compound & space group & case & functional & remark & result & experiment \\
\hline
PtRhCo8 & P4/m & +3% biaxial strain in the (001) plane & PBEsol & - & volume 12 Å^3/atom & - \\
In7AlN8 & Amm2, #38 & - & HSE12 & - & calculated lowest direct bandgap 1.278 eV & - \\
Cd2Zn4SeTe5 & P3m1 & - & PBEsol & - & stiffness matrix element C33 90.94 GPa; stiffness matrix element C44 17.12 GPa; Poisson's ratio (Voigt–Reuss–Hill average) 0.319; polycrystalline longitudinal sound velocity 3.599 km s⁻¹; transverse wave speed cT in a polycrystalline solid 1.854 km s⁻¹; elastic-constant Debye temperature TD 201.7 K & - \\
Mg2GeO4 & C2/m & on the lattice of Mg2SnO4 & r2SCAN & doubtful: a control may not isolate what it is meant to, or may not be quite as described & energy at which optical absorption first reaches 10 per micrometre 4.771 eV; reflectance R at λ = 589 nm 8.398 %; refractive index n (λ = 589 nm) 1.816; refractive index n (λ = 193 nm) 1.982; imaginary part of the refractive index at 193 nm 0.363 & unstrained Mg2GeO4 (Fd-3m): refractive index = 1.769 (powder, at 589 nm, grain immersion in white light) \\
Tl2Ti2O7 & C2/m & - & SevenNet-l3i5 (machine-learned potential) & without LO-TO splitting & highest-frequency Γ mode without LO–TO splitting 786 cm^-1 & - \\
TaNb3Ni8Cu4 & Fmm2 & - & r2SCAN & - & a-axis lattice constant 8.608 angstrom; unit-cell edge length b 10.42 angstrom; c 8.836 angstrom; crystal density 9.919 g/cm^3; nearest-neighbor distance averaged over all atoms 2.497 angstrom; smallest first-neighbour distance of nickel 2.481 angstrom & - \\
Ti4NbW3Cu4 & Fmm2, #42 & - & PBEsol & - & calculated band gap 0.0 eV & - \\
WN & Pnma, #62 & - & PBEsol & - & volume 10 Å^3/atom & WN (P-6m2): volume = 10.23 Å³/atom (diffraction) \\
Cs2TeO3 & P321 & - & evGW+BSE & - & binding energy of the first direct exciton 1.843 eV; EX (lowest bright state) 4.633 eV; refractive index at 589 nm including excitonic effects 1.706 & - \\
SnPTe3 & Pm, #6 & Pm site ordering, fraction of unlike pairs = 50% & PBEsol & - & density of states within about 0.4 eV of the Fermi energy 0.345 states/eV per atom; energy relative to the P21/m ordering 9.655 meV per atom & - \\
ScInTeS5 & P1, #1 & using the InGaTeS5 cell parameters & MS1 & - & directionally averaged hole effective mass (harmonic mean) 1.898 m0 & - \\
CrAu5 & C2/m & +1% uniaxial strain along [001] & PBEsol & - & largest Au–ligand distance in the first coordination shell 2.894 angstrom; average lateral strain -0.359 % & - \\